Computed values

[hybrid DFT (HSE06)] Ag2HgGeTe3S (Cm): cell volume per atom = 30.2 Å^3/atom
[hybrid DFT (HSE06)] ThB4O8 (C2/c): cell volume per atom = 8.6 Å^3/atom
[DFT (r2SCAN)] Dy2Fe3Ni (R-3m): cell volume per atom = 16.2 Å^3/atom
[DFT (r2SCAN)] tetragonal samarium orthovanadate (I4_1/amd): cell volume per atom = 14.0 Å^3/atom; vs experimental value: volume 13.89 Å³/atom (diffraction)
[DFT (r2SCAN)] Li4Ta3TeO12 (P1): cell volume per atom = 10.6 Å^3/atom
[DFT (r2SCAN)] Cu2Ag7 (I4/mmm): cell volume per atom = 16.0 Å^3/atom
[DFT (r2SCAN)] YMg2O3 (Immm): cell volume per atom = 11.3 Å^3/atom
[DFT-PBEsol] Hf3Ga2 (P4/mbm): cell volume per atom = 18.7 Å^3/atom
[PBE0] Ba3CaO4 (Amm2): cell volume per atom = 20.0 Å^3/atom
[DFT (r2SCAN)] ScTaB4 (Immm): cell volume per atom = 9.4 Å^3/atom
[r2SCAN+rVV10] rhombohedral arsenic: cell volume per atom = 21.9 Å^3/atom; vs experimental value: volume 21.52 Å³/atom (299 K, diffraction)
[r2SCAN+rVV10] Zn2VO4 (Imma): cell volume per atom = 10.4 Å^3/atom
[DFT (r2SCAN)] Sc5Se4S (I4/m): cell volume per atom = 19.9 Å^3/atom
[DFT (r2SCAN)] SrPtSi (P-6m2): cell volume per atom = 23.3 Å^3/atom
[r2SCAN+U] manganese sulphate (Cmcm): cell volume per atom = 12.1 Å^3/atom; vs experimental value: volume 12.09 Å³/atom (diffraction)
[DFT (r2SCAN)] Ba5Rh6O18 (Im-3): cell volume per atom = 14.3 Å^3/atom